First-principles data

When C6H2B2Cl2O4 (P-1) is calculated with HSE06+D3, the volume is 13.6 Å³ per atom. In experiments on C6H2B2Cl2O4 (P-1), the volume is 13.04 Å³/atom (100 K, diffraction).

We ran MACE-MPA-0 (machine-learned potential) on MnPd3Zn4 (P4/mmm, no. 123) (+2% biaxial strain in the (001) plane) and found that its energy relative to the unstrained cell is 2.146 meV/atom and its mean in-plane stress, positive in tension is 1.373 GPa.

We ran HSE06 on Tl2RhF6 (Fm-3m, no. 225) (-2% uniaxial strain along [110]) (remark: doubtful: the cells may differ in a second way, such as a distortion that only some of them made, so their differences needn't come from the stated change) and found that its theoretical band gap is 1.42 eV.

When LiPd2Sb (Fm-3m, no. 225) is calculated with sX-LDA, the theoretical band gap is 0.00 eV.

When ZrNiSi3 (Cmmm) is calculated with HSE06, the energy of formation is -0.67 eV per atom.

We ran HSE06@PBE on ZrSiC2 (P3m1, no. 156) (+1.5% biaxial strain in the (0001) plane, other dimensions held) and found that its theoretical band gap is 1.08 eV.

When W3Co2Al3 (P-62m, no. 189) is calculated with r2SCAN, the energy of formation is 0.08 eV per atom.

When TaZn7 (Fm-3m, no. 225) (+3% uniaxial strain along [111]) is calculated with PBEsol, the density of states within about 0.2 eV of the Fermi level is 0.289 states/eV per atom and the uniaxial stress, positive in tension is 4.568 GPa.